Simulation summary

| Compound | Symmetry | System | Functional | Result | observed |
|---|---|---|---|---|---|
| HfPtIn₅ | P4/mmm | - | vdW-DF-C09 | softest optical mode frequency at q = 0 (negative if unstable) 61.77 1/cm | - |
| BePb₃S₄ | I4̄2m | - | HSE | formation energy per atom -0.44 eV per atom | - |
| NbNiSi₃ | Cmmm | under uniaxial strain of -1.6% in the [001] direction | SevenNet-l3i5 (machine-learned potential) | ΔE vs. the undeformed cell 1.327 meV per atom; axial stress under uniaxial loading (tensile positive) -1.826 GPa | - |
| C₂₂F₁₄ | P2₁/c | -2% (010) biaxial strain | rVV10 | atomic volume 10.7 A^3/atom | unstrained C22F14 (P21/c): volume = 11.07 Å³/atom (173 K, diffraction) |